Q: What does r2SCAN meta-GGA give for CaNi4Cd2 (space group P4_2/mnm)?
A: The calculated density is 7.39 g/cm³, the crystal binding energy relative to isolated atoms is 3.23 eV per atom and the electronic DOS g(E_F) is 0.591 per eV per atom.

Task: estimate the r2SCAN meta-GGA result for Be4Al5B11O28 (space group P2).
Answer: formation energy from the elements -2.85 eV per atom

Task: estimate the r2SCAN meta-GGA result for Li2TeO4 (space group P21/c).
Answer: calculated density 4.68 g/cm³ and crystal binding energy relative to isolated atoms 4.06 eV per atom
As measured, Li2TeO4 (tetragonal, distorted inverse spinel, P4122) has a density of 4.48 g/cm³ (measured density).

Task: estimate the rev-vdW-DF2 result for Cs3KCuCl5 (space group P4mm).
Answer: V/N 32.8 A^3/atom

Task: estimate the r2SCAN meta-GGA result for Ba4IrPt3(10-10) surface (space group P-3m1).
Answer: work function 1.71 eV

Task: estimate the r2SCAN meta-GGA result for alpha-thorium silicate.
Answer: V/N 13.5 A^3/atom
Measurements on it find a volume of 13.45 Å³/atom (diffraction).

Q: What does r2SCAN meta-GGA give for CaLuAg2(111) surface (space group Fm-3m)?
A: The surface energy is 0.90 J m-2.

Task: estimate the r2SCAN meta-GGA result for CoAcO3 (space group Pm-3m) (ISPIN = 1).
Answer: K_0 206 GPa

Q: What does r2SCAN meta-GGA give for β-dicalcium silicate (space group P2_1/c)?
A: The calculated density is 3.33 g/cm³, the formation energy with respect to competing phases is 14 meV atom⁻¹ and the crystal binding energy relative to isolated atoms is 6.20 eV per atom.
As measured, Ca2SiO4 (P21/c) has a density of 3.28 g/cm³ (larnite (β), measured specific gravity).

Q: What does r2SCAN meta-GGA give for CoGeTe (space group Pbca)?
A: The calculated density is 8.08 g/cm³, the formation energy with respect to competing phases is 18 meV atom⁻¹ and the crystal binding energy relative to isolated atoms is 3.75 eV per atom.

Q: What does r2SCAN meta-GGA give for Li2MoO4 (space group I-42d)?
A: The magnetic moment is 0.00 μB per atom.

Q: What does the study of doping limits (r2SCAN, against HSE06's band edges) give for SrCdOS (space group P6_3mc)?
A: The n-type doping limit (E_CBM − E_F) is -0.35 eV and the E_F − E_V at the p-type doping limit is 0.78 eV.

Q: What does VASP (PBEsol with hybrid band edges) give for GaSe doped to 10^18.05 atoms/cm³ with zinc and to 10^20.7 atoms/cm³ with tellurium (grown at 900 °C, anion share 0.8)?
A: The log₁₀ of the free-hole density n_h in cm⁻³ is 15.24 and the μ − μ_sat is -0.158 eV.

Task: estimate the r2SCAN+rVV10 result for CsSbO3(0001) surface (space group R-3).
Answer: ionisation energy I at the semilocal level 3.90 eV and electron affinity χ from a semilocal functional 0.82 eV

Q: What does r2SCAN meta-GGA give for Th2Ge(101) surface (space group I4/mcm)?
A: The work function is 2.98 eV.

Task: estimate the r2SCAN meta-GGA result for ThCo2P2(103) surface (space group I4/mmm) (remark: on (103), nearest to Co).
Answer: E_ads(dissociated CH4, adjacent fragments, r2SCAN) 1.02 eV